First-principles data

formula & symmetry & method & result & observed \\
\hline
TiNbMoAl intermetallic & P4mm & DFT (r2SCAN) & lattice constant a 3.269 Å; lattice parameter c 6.140 Å; calculated density 6.674 g/cm³; average nearest-neighbour interatomic distance 2.748 Å & TiNbMoAl (bcc, Im-3m): density 6.5 g/cm³ \\
hcp Hf & P63/mmc & DFT (r2SCAN) & lattice constant a 3.199 Å; lattice parameter c 5.040 Å; calculated density 13.27 g/cm³; average nearest-neighbour interatomic distance 3.124 Å; shortest Hf–X distance (X in the first shell) 3.124 Å; maximum distance from Hf to its first-shell neighbors 3.199 Å & a = 3.19 Å (experimental value quoted from Kittel and Donohue), density 13.31 g/cm³ (hcp) \\